| crystal | space group | system | measured | method | remark | result |
|---|---|---|---|---|---|---|
| rock-salt BaTe | Fm-3m, No. 225 | - | - | MS2 | - | calculated E_g 1.87 eV |
| LaCo3B4O12 | R32, No. 155 | - | - | GGA-PBEsol | - | crystallographic density D_x 4.987 g/cm^3; mean distance to the closest neighbouring atom 1.500 Å; a 9.330 Å; unit-cell edge length c 7.301 Å; mean Co-site bond distance (CN = 6) 1.905 Å |
| NbSe2Br2 | C2/m, No. 12 | +1.2% biaxial strain in the (001) plane | - | DFT-LDA | - | calculated E_g 0.48 eV |
| WTcO6 | P4/mmm, No. 123 | - | - | PET-OMat-S (machine-learned potential) | without LO-TO splitting | highest-frequency Γ mode without LO–TO splitting 935 cm^-1 |
| Zr4Co4Sb3As | P-43m, No. 215 | - | - | GW (G0W0 from PBE) | - | calculated E_g 1.24 eV |
| MgTiCo6C2 | P4/mmm | +1% uniaxial strain along [100] | - | r²SCAN | doubtful: the average over energy may be far from the value at the Fermi level itself, and can even change the other way | density of states N(E) averaged over approximately E_F ± 0.2 eV 0.434 states/eV per atom |
| HfTiBr5Cl3 | P1 | -3% biaxial strain in the (001) plane | - | PET-OMAD-S+D3(BJ) (machine-learned potential) | - | total energy per atom referenced to zero strain 6.263 meV per atom; mean in-plane stress σ_∥ (positive = tensile) -1.333 GPa |
| GaWN2 | P63/mmc | - | - | SevenNet-l3i5 (machine-learned potential) | - | elastic modulus C44 25.10 GPa; highest phonon frequency at q = 0 for the cell used in the calculation 653.9 cm^-1; Hill-averaged Poisson ratio 0.437; aggregate compressional wave velocity V_P 6.943 km/s; v_t (polycrystal) 2.318 km/s; elastic Debye temperature θ_D 356.7 K |
| BaSrBi | Imm2 | -3.6% biaxial strain in the (100) plane | - | AM05 | - | total energy per atom referenced to zero strain 23.66 meV per atom; mean in-plane stress σ_∥ (positive = tensile) -2.711 GPa |
| GaTa | Cmmm, No. 65 | +3% uniaxial strain along [010] | - | rSCAN | - | density of states N(E) averaged over approximately E_F ± 0.2 eV 0.417 states/eV per atom; mean magnitude of the group velocity on the Fermi surface 5.644 10⁵ m/s; total energy per atom referenced to zero strain 6.990 meV per atom; axial stress under uniaxial loading (tensile positive) 4.518 GPa |
| α-Ga4GeO8 | C2/m, No. 12 | +1% biaxial strain in the (010) plane | - | GGA-PBEsol | - | calculated lowest direct band-gap energy E_dir 2.167 eV |
| BaPbN2C2S2Cl2 | Pm, No. 6 | -0.8% uniaxial strain along [010] | - | GGA-PBEsol | - | average volume per atom 21.3 Å³/atom |
| LiNbCl6 | - | free-standing 2D crystal | - | HSE06@PBE | - | calculated lowest direct band-gap energy E_dir 3.866 eV |
| Hf3TiSe8 | Cmmm, No. 65 | - | - | DFT-LDA | - | average volume per atom 21.6 Å³/atom |
| Cs2PbSnI6 | P4/m | at 6 GPa | - | DFT-LDA | - | a 7.826 Å; unit-cell edge length c 5.974 Å; crystallographic density D_x 6.141 g/cm^3; mean distance to the closest neighbouring atom 3.035 Å; minimum distance from I to its nearest neighbors 2.876 Å; distance from I to its farthest first-shell neighbor 2.987 Å |
| ZnAl2P2I2 | C2 | +1% biaxial strain in the (001) plane | - | PW91 | - | calculated E_g 1.06 eV |
| RbSr2AsI2 | P-6m2, No. 187 | - | - | GGA-PBE | - | m_h* (harmonic average over directions) 0.746 m₀; modulus of rigidity (Hill average) 12.32 GPa; aggregate Young's modulus Y (VRH) 30.99 GPa; elastic modulus C11 38.15 GPa; elastic modulus C12 16.30 GPa |
| In2O3 | P-3m1, No. 164 | - | In2O3 (Ia-3): formation enthalpy -221.3 kcal/mol (298 K) | GGA-PBEsol | - | ΔE_f -1.49 eV/atom |
| α-Ti | P63/mmc | +2.4% biaxial strain in the (0001) plane, other dimensions held | unstrained Ti (P63/mmc): band gap 0 eV (a metal, no gap) | DFT-LDA | - | calculated E_g 0.00 eV |
| InGa2P3 | P3m1, No. 156 | -1% uniaxial strain along [0001] | - | GGA-PBEsol | - | total energy per atom referenced to zero strain 0.960 meV per atom; axial stress under uniaxial loading (tensile positive) -1.410 GPa |
| HgZnS2 | P3m1 | -2.4% biaxial strain in the (0001) plane | - | Stillinger-Weber (force field) | - | lowest zone-center optical phonon frequency (negative if imaginary) 70.16 cm^-1 |
| ZrSeTe | R3m, No. 160 | - | - | LDA (VWN) | - | mean magnitude of the group velocity on the Fermi surface 2.225 10⁵ m/s |
| PtPdSi2 | Pmc2_1, No. 26 | +2% uniaxial strain along [001] | - | r²SCAN | - | density of states N(E) averaged over approximately E_F ± 0.2 eV 0.237 states/eV per atom; total energy per atom referenced to zero strain 3.932 meV per atom; axial stress under uniaxial loading (tensile positive) 3.789 GPa |
| Cd4S2SeTe | R3m, No. 160 | - | - | PET-OMAD-S (machine-learned potential) | - | average volume per atom 27.7 Å³/atom |
| TiVO3 | R-3, No. 148 | +2% biaxial strain in the (11-20) plane | - | PET-OMat-S (machine-learned potential) | - | total energy per atom referenced to zero strain 6.566 meV per atom; mean in-plane stress σ_∥ (positive = tensile) 4.747 GPa |
| ThZn4C4 | I4/m, No. 87 | - | - | GGA-PBEsol | doubtful: the cell is unstable against strain in DFT | elastic modulus C11 164.8 GPa; elastic modulus C12 128.4 GPa; elastic modulus C13 117.9 GPa; elastic modulus C33 240.9 GPa; elastic modulus C44 9.73 GPa |
| Ba2ZrSnO6 | P4/mmm | +1.2% biaxial strain in the (110) plane | - | GGA-PBEsol | - | total energy per atom referenced to zero strain 3.850 meV per atom; mean in-plane stress σ_∥ (positive = tensile) 3.776 GPa |
| TaRuCoAl | P4mm, No. 99 | - | - | r²SCAN | without LO-TO splitting | highest-frequency Γ mode without LO–TO splitting 378 cm^-1 |
| LiC | I41/acd | - | - | GGA-PBEsol | - | elastic modulus C33 79.29 GPa; elastic modulus C44 22.57 GPa; Hill-averaged Poisson ratio 0.244; aggregate compressional wave velocity V_P 7.589 km/s; v_t (polycrystal) 4.419 km/s; elastic Debye temperature θ_D 646.7 K |
| NbSi7C8 | P3m1, No. 156 | - | - | GFN1-xTB (tight binding) | - | density of states N(E) averaged over approximately E_F ± 0.4 eV 0.221 states/eV per atom |
| TaNbO4 | Cmmm, No. 65 | - | - | r²SCAN | - | density of states N(E) averaged over approximately E_F ± 0.2 eV 0.454 states/eV per atom |
| CdSnSeTe | Ima2, No. 46 | - | - | SevenNet-0 (machine-learned potential) | - | average volume per atom 29.8 Å³/atom |